Calculated properties

[r²SCAN+rVV10] Rb2MnSe2 (space group Ibam): maximum magnetic moment on an individual atom = 4.19 μ_B, magnetization = 0.00 T, energy gain of the FM state over the most stable alternative spin configuration = -145 meV per magnetic atom
[HSE06] CaVHO₂ (space group P4/mmm, no. 123): maximum magnetic moment on an individual atom = 1.26 μ_B, magnetization = 0.00 T, energy gain of the FM state over the most stable alternative spin configuration = -180 meV per magnetic atom
[r2SCAN] Li₃MgB₂C₂ (space group P3m1, no. 156): G = 65 GPa, modulus of elasticity in tension = 161 GPa
[r2SCAN] La₃Lu₄YO₁₂ (space group Pm, no. 6): calculated minimum direct energy gap = 4.77 eV
[r2SCAN] KGeCl₃ (potassium germanium trichloride) (space group P2₁/m, no. 11): D_calc = 2.49 g/cc, signed distance to the hull of all other phases (positive above) = -41 meV per atom, cohesive energy of the solid = 3.22 eV/atom
[HSE06] BaMgMo₂O₈ (space group P3̄m1, no. 164): formation energy from the elements = -2.44 eV/atom
[r2SCAN] Cu₂WO₄ (space group I4₁/a, no. 88): formation energy from the elements = -1.36 eV/atom
[r²SCAN+rVV10] RbAg₂EuTe₄ (space group P4mm, no. 99): average volume per atom = 29.8 Å3/atom
[r²SCAN+U] NaCo4F10 (space group C2/c): formation energy from the elements = -2.37 eV/atom
[r²SCAN+U] CoVSiO₅ (space group Cc, no. 9): signed distance to the hull of all other phases (positive above) = 43 meV per atom
[HSE06] RbSmO2 (space group R-3m) (remark: 4f levels left out): calculated energy band gap = 4.93 eV
[HSEsol] Na2AgAs (space group Cmcm): average volume per atom = 22.5 Å3/atom [experiment: Na2AgAs (C2221): volume = 22.60 Å³/atom (diffraction)]
[r²SCAN+D4] ordered AuTe₀.₅S₀.₅ (space group Cm, no. 8): magnetic moment = 0.00 μ_B/atom
[r2SCAN] Be₂ZnAs₂ (space group P3̄m1, no. 164): calculated energy band gap = 0.00 eV
[r2SCAN] CsCo₄S₄ (space group Cmmm, no. 65): formation energy from the elements = -0.61 eV/atom
[r²SCAN+rVV10] Cs2HgSnO4 (space group I-4): average volume per atom = 20.8 Å3/atom
[r²SCAN+rVV10] Ba2GeSe4 (space group P21/m): energy released on O₂ uptake = 4.49 eV per molecule, first-step gravimetric O₂ capacity = 2.4 %
[r²SCAN+rVV10] HgIn2Se4 (space group I-4): D_calc = 6.20 g/cc, signed distance to the hull of all other phases (positive above) = -22 meV per atom, cohesive energy of the solid = 2.98 eV/atom [experiment: density = 6.3 g/cm³ (defect chalcopyrite)]
[r2SCAN] hexagonal Mg₂Ni, spin-restricted: D_calc = 3.55 g/cc, cohesive energy of the solid = 2.81 eV/atom, total density of states (TDOS) at EF = 0.47 per eV per atom [experiment: Mg2Ni (Mg2Ni type, P6222): density = 3.46 g/cm³]
[r2SCAN] calcite-type zinc(II) carbonate: formation energy from the elements = -1.57 eV/atom [experiment: formation enthalpy = -812.78 kJ/mol (298.15 K)]
[r²SCANh] CsAuS₂ (space group C2/c, no. 15): average volume per atom = 33.3 Å3/atom
[r2SCAN] AgCdVO₄ (space group Cmcm, no. 63): formation energy from the elements = -1.76 eV/atom
[HSE06] PbHgOCl2 (space group Pmma): formation energy from the elements = -0.84 eV/atom
[r2SCAN] Na₂C₂ (disodium acetylide) (space group P6₃/mmc, no. 194): magnetic moment = 0.00 μ_B/atom
[r2SCAN] ScMgGe (space group P4/nmm, no. 129): G = 51 GPa, modulus of elasticity in tension = 125 GPa
[r2SCAN] Sc₂Bi (space group P4/nmm, no. 129): bulk elastic modulus = 68 GPa
[r2SCAN] KHBPO5 (space group Cc): formation energy from the elements = -2.26 eV/atom
[r2SCAN] LiBeH₃ (space group Pnma, no. 62): magnetic moment = 0.00 μ_B/atom
[r2SCAN] TiReSi (space group P-62m): average volume per atom = 14.3 Å3/atom
[r²SCAN+rVV10] Li2Mn(OH)6 (space group R3): formation energy from the elements = -1.52 eV/atom
[HSE06] monoclinic scandium(III) oxide: magnetic moment = 0.00 μ_B/atom
[HSE06] MgTe₂ (magnesium ditelluride) (space group Pnnm, no. 58): calculated minimum direct energy gap = 1.46 eV